{"formula": "Rb4SeTe", "sg": "R-3m", "xc": "mBEEF", "formation enthalpy [eV atom⁻¹]": -1.20}
{"formula": "K2MnCl4Br2", "sg": "I4/mmm, #139", "case": "+2.4% biaxial strain in the (001) plane, other dimensions held", "xc": "LDA", "maximum spin magnetic moment on a single atom [μ_B]": 2.763}
{"formula": "Pt2AuZn3", "sg": "P4/mmm", "xc": "MS0", "formation enthalpy [eV atom⁻¹]": -0.47}
{"formula": "NiCu", "sg": "Pm-3m, #221", "xc": "LDA", "cell volume per atom [Å³/atom]": 10.4}
{"formula": "YScSe2", "sg": "R3m, #160", "xc": "PET-MAD-S 1.6 (machine-learned potential)", "lowest Γ-point phonon frequency excluding acoustic modes (imaginary reported as negative) [cm⁻¹]": 145.1}
{"formula": "ordered Mg0.4Cd0.6Te", "sg": "I-4m2, #119", "case": "+1.6% uniaxial strain along [100]", "xc": "PBEsol", "cell volume per atom [Å³/atom]": 34.0}
{"formula": "MoRu3", "sg": "Pmmn", "xc": "r2SCAN+D3(BJ)-ATM", "mean density of states in a window of roughly ±0.2 eV centred on EF [states/eV per atom]": 0.933, "relative total energy (P63/mmc phase taken as zero) [meV atom⁻¹]": 18.84}
{"formula": "γ-InSe", "sg": "R3m", "xc": "rev-vdW-DF2", "remark": "without LO-TO splitting", "highest Γ-point phonon frequency [cm⁻¹]": 217, "experiment": "highest zone-centre phonon 227 cm⁻¹ (gamma (layered), Raman)"}
{"formula": "ordered In0.5Al0.5P", "sg": "P-4m2, #115", "xc": "DD-r2SCANH", "calculated bandgap energy [eV]": 2.34, "experiment": "In0.5Al0.5P (zincblende random alloy, F-43m): smallest direct gap 2.6 eV (film, low-temperature optical absorption)"}
{"formula": "Rb2KCu3Cl6", "sg": "C2/m, #12", "xc": "r2SCAN", "calculated bandgap energy [eV]": 3.41}
{"formula": "strontium polonide", "sg": "Fm-3m, #225", "xc": "PBEsol", "direction-averaged optical dielectric constant": 7.213, "isotropically averaged refractive index n(λ → ∞)": 2.686, "double refraction (ne − no)": 0.000}
{"formula": "HfTaSi", "sg": "Ima2, #46", "xc": "PET-OMat-S (machine-learned potential)", "GH [GPa]": 102.9, "Hill Young's modulus EH [GPa]": 257.0, "relative total energy (P4/nmm phase taken as zero) [meV atom⁻¹]": 9.02, "Hill-averaged Poisson ratio": 0.249, "isotropic aggregate VP [km/s]": 4.981, "transverse sound velocity vt of the polycrystalline aggregate [km/s]": 2.880}
{"formula": "ZrTaSnSe6", "sg": "P3m1, #156", "xc": "optB88-vdW", "cell volume per atom [Å³/atom]": 25.5}
{"formula": "VRh", "sg": "Cmmm, #65", "case": "+1.5% biaxial strain in the (100) plane", "xc": "HISS", "mean density of states in a window of roughly ±0.2 eV centred on EF [states/eV per atom]": 0.218, "average vF [10⁵ m/s]": 3.180, "energy relative to the unstrained structure [meV atom⁻¹]": 9.744, "average in-plane normal stress (+ tensile, − compressive) [GPa]": 7.722}
{"formula": "HgGa2SeTe3", "sg": "P1, #1", "xc": "PBEsol", "direction-averaged hole mass mh (harmonic mean) [m0]": 0.161, "GH [GPa]": 17.95, "Hill Young's modulus EH [GPa]": 45.30, "Hill-averaged Poisson ratio": 0.262, "isotropic aggregate VP [km/s]": 2.956}
{"formula": "Ti3NbAl4", "sg": "C2/m", "xc": "PBEsol", "bulk modulus B [GPa]": 130}